Computed values

| compound | symmetry | case | expt. | theory | calculated band gap [eV] |
|---|---|---|---|---|---|
| In4As3P | Cm | - | - | DFT (r2SCAN) | 0.34 |
| AlGaSb2O8 | P2 | biaxially strained by +1% in the (001) plane | - | DD-r2SCANH | 4.79 |
| dipotassium tellurate | I4/mmm | - | - | HISS | 4.00 |
| La3O4At | P4/mmm | - | - | DFT (r2SCAN) | 3.34 |
| alpha-titanium | P6_3/mmc | under uniaxial strain of -2% in the [0001] direction | unstrained Ti (P63/mmc): band gap 0 eV (a metal, no gap) | HISS | 0.00 |
| strontium cadmium selenide Sr2CdSe3 | Immm | - | - | evGW0@r2SCAN | 2.71 |
| CoAsO4 | C2/m | biaxially strained by -1.2% in the (100) plane | - | HISS | 5.51 |
| NaLiZnPbSe4 | Pc | - | - | DD-r2SCANH | 1.90 |
| palladium platinum germanide PdPt7Ge2 | Cm | - | - | optB86b-vdW | 0.00 |
| TlGeSbI6 | P312 | - | - | TPSSh | 2.10 |
| wurtzite zinc telluride | P6_3mc | +1.5% strain along the [11-20] axis, no transverse cell relaxation | ZnTe (P63mc): band gap 2.3 eV (nanostructure, micro-photoluminescence of single nanowires at room temperature) | r2SCAN0 | 3.13 |
| potassium cadmium lead oxide K2CdPbO4 | P2/m | - | - | evGW@r2SCAN | 2.54 |
| Na2HfSeO6 | R-3 | same cell size and shape as Na2HfTeO6 | - | hybrid DFT (HSE06) | 3.21 |
| Hg8S7Se | P3m1 | - | - | DFT (r2SCAN) | 0.00 |
| MoNbS2Se2 | P-6m2 | - | - | HSE06+D3(BJ) | 0.00 |
| MoRuIrO6 | P3m1 | - | - | r2SCAN+SOC | 0.00 |